Heusler SnFe2Ti, neutral tin vacancy, 32 atoms per supercell by rSCAN => electronic density of states near the Fermi level (within about 0.4 eV) 0.596 states/eV per atom, near-EF spin polarization -22.41 %, total spin magnetic moment of the cell 28.75 μ_B, highest spin magnetic moment among all atomic sites 2.654 μ_B
FeLiP (P4/nmm) by PBEsol => electronic density of states near the Fermi level (within about 0.4 eV) 0.567 states/eV per atom
RhBaSrO4 (I4mm) by PBE => electronic density of states near the Fermi level (within about 0.4 eV) 0.500 states/eV per atom
gamma-indium monoselenide, sheet, 1 monolayer by HSE06@PBE => theoretical direct band gap 2.370 eV; vs measured: bulk InSe (rhombohedral, R3m): smallest direct gap 1.35 eV
Al2B4P5N (C222) by r²SCAN+rVV10 (remark: doubtful: it includes the strain energy of another functional's geometry) => ΔEf -0.21 eV atom⁻¹
AlInO3 (P63/mmc), neutral oxygen vacancy (4-fold site), 30-atom supercell, referenced to the pure elements by LDA (remark: doubtful: it includes the strain energy of another functional's geometry) => ΔEf 5.29 eV
ordered In0.5Ga0.5P(11-20) (P3m1), slab thickness = 8.1 Å by AM05 => theoretical band gap Eg 1.72 eV; vs measured: bulk In0.5Ga0.5P (alloy, F-43m): band gap 1.9 eV (295 K)
SnPb2Se3(100) (Immm), slab thickness = 4.3 Å by RPBE => electron affinity (EA) 3.00 eV
FeSi-type cobalt monosilicide, neutral cobalt vacancy, Si-rich limit, 32-atom supercell by PBEsol => ΔEf 0.16 eV
AlTaTiC(11-20) (P63mc), slab thickness = 7.7 Å by PBE => avg. NN distance rNN 2.260 Å, geometric slab thickness excluding atomic radii 6.134 Å, minimum distance between any two atoms 2.037 Å
Ga2InAs3(100) (Imm2), slab thickness = 6.1 Å by LDA => ionization potential 5.16 eV
TiAs (P63/mmc), Ta substituting for Ti, 1 in 16 by RPBE => electronic density of states near the Fermi level (within about 0.4 eV) 0.537 states/eV per atom
Si4C(100) (I-4m2), slab thickness = 5.3 Å by r2SCAN (remark: doubtful: it includes the strain energy of another functional's geometry) => surface energy γ 1.53 J/m^2
A15 Mo3Si (Pm-3n), Ga substituting for Si, 1 in 8 by r2SCAN => cell parameter a 4.897 Å, ⟨d⟩ from the doped site to its 12 NNs 2.757 Å, volumetric strain based on volume per atom 0.389 %
AlGaNAs(11-20) (P3m1), slab thickness = 7.1 Å by PBE => ionization potential 4.87 eV
ilmenite potassium metaantimonate(10-11), slab thickness = 4.5 Å by PBEsol => theoretical band gap Eg 2.55 eV
HfO2 (hafnium oxide), (001) film, t ≈ 8 Å, outermost Hf atoms replaced with Si by LDA => ionization potential 7.37 eV
Zn2MgS2Se(100) (I-4m2), slab thickness = 6.0 Å by PBE+D3(BJ) => electron affinity (EA) 3.59 eV
NbSi2C3 (Cmc21) by MACE-MPA-0 (machine-learned potential) => ΔEf 0.04 eV atom⁻¹
galena (lead sulfide) (Fm-3m) by r2SCAN => theoretical band gap Eg 0.75 eV; vs measured: band gap 0.4 eV (galena)
ordered W0.25Mo0.75SeTe (P3m1), tellurium-site bismuth (site 2 of 4), 1 of 12 replaced by r²SCAN+rVV10 (remark: doubtful: it includes the strain energy of another functional's geometry) => substitutional energy 1.43 eV
ordered GaP0.5As0.5(100) (Pmn21), slab thickness = 7.9 Å by MS2 => electron affinity (EA) 3.77 eV
AlIn2P2As (P3m1) by PBE => volume per atom 25.5 Å³/atom
Ti3NbSi2Ge2 (Pmmm), germanium-site aluminum, 25% Al doping by MS2 => electronic density of states near the Fermi level (within about 0.4 eV) 0.576 states/eV per atom
ordered Cd0.2Zn0.8Se(100) (I-4m2), slab thickness = 6.1 Å by PBEsol => ionization potential 5.53 eV
KH (Fm-3m) by HSE06 => theoretical direct band gap 4.516 eV
Hf4CN3 (C2/m) by PBE => cell parameter a 10.71 Å, b-axis length 3.228 Å, unit-cell parameter c 5.590 Å, mass density 13.41 g cm⁻³, avg. NN distance rNN 2.268 Å, cell angle beta (conventional cell) 99.97 degrees
Be2CaAs2 (P-3m1) by HSE06 => theoretical direct band gap 2.152 eV
InScGe2O7 (C2) by MACE-MPA-0 (machine-learned potential) => volume per atom 13.2 Å³/atom
Na4SnO4 (sodium orthostannate) (P-1), neutral tin vacancy, 36 atoms per supercell by B3LYP (remark: doubtful) => theoretical maximum gap around the Fermi energy 2.496 eV
TaSnSe4 (P2/m), sheet, 2 layers by PBE+D3(BJ) => avg. NN distance rNN 2.609 Å, vertical distance between the top and bottom atoms 9.104 Å, mean interlayer spacing ⟨d⟩ 5.942 Å
Ta2Co4AlAg (Cmmm) by PBEsol => magnetic moment 0.00 μB/atom